DFT results

Within HSEsol, RbCd18Zn17Se35Cl (Pm) is found to have an enthalpy of formation of -0.8 eV/atom.
BaNiO3 (R-3m) was studied in r2SCAN meta-GGA, where its enthalpy of formation equals -1.9 eV/atom.
TlSnNb2S4 (P-3m1) was studied in r2SCAN+rVV10, where its enthalpy of formation equals -1.0 eV/atom.
Within r2SCAN meta-GGA, SiTe2 (I-42d) is found to have an enthalpy of formation of -0.1 eV/atom.
Within r2SCAN+rVV10, LiCaTeI (P-3m1) is found to have an enthalpy of formation of -1.6 eV/atom.
Ca7Ge2S6 (R-3m) was studied in r2SCAN+rVV10, where its enthalpy of formation equals -2.1 eV/atom.
Within r2SCAN meta-GGA, Al4Nb3O14 (P-1) is found to have an enthalpy of formation of -2.9 eV/atom.
Measurements on AgO (P21/c) find a formation enthalpy of -12 kJ/mol (at 298 K). Within r2SCAN meta-GGA, AgO (I4_1/a) is found to have an enthalpy of formation of -0.2 eV/atom.
Ta3Nb7Pd16 (Pmmm) was studied in r2SCAN meta-GGA, where its enthalpy of formation equals -0.4 eV/atom.
Within r2SCAN meta-GGA, ScVO4 (P2/c) is found to have an enthalpy of formation of -3.1 eV/atom.
Within r2SCAN meta-GGA, Li6Mg6In6Te17Se (P1) is found to have an enthalpy of formation of -0.9 eV/atom.
Within r2SCAN meta-GGA, Cs3Ti12N16 (R-3m) is found to have an enthalpy of formation of -1.5 eV/atom.
Within HSE06 hybrid DFT, Li2Ag2Zn2GeSiO8 (P2_1) is found to have an enthalpy of formation of -1.7 eV/atom.
Sc4ZrN4 (R-3m) was studied in r2SCAN meta-GGA, where its enthalpy of formation equals -1.9 eV/atom.
NaY7C4 (P-6m2) was studied in r2SCAN meta-GGA, where its enthalpy of formation equals -0.3 eV/atom.
Ta3RhGe2C (P3m1) was studied in r2SCAN meta-GGA, where its enthalpy of formation equals -0.3 eV/atom.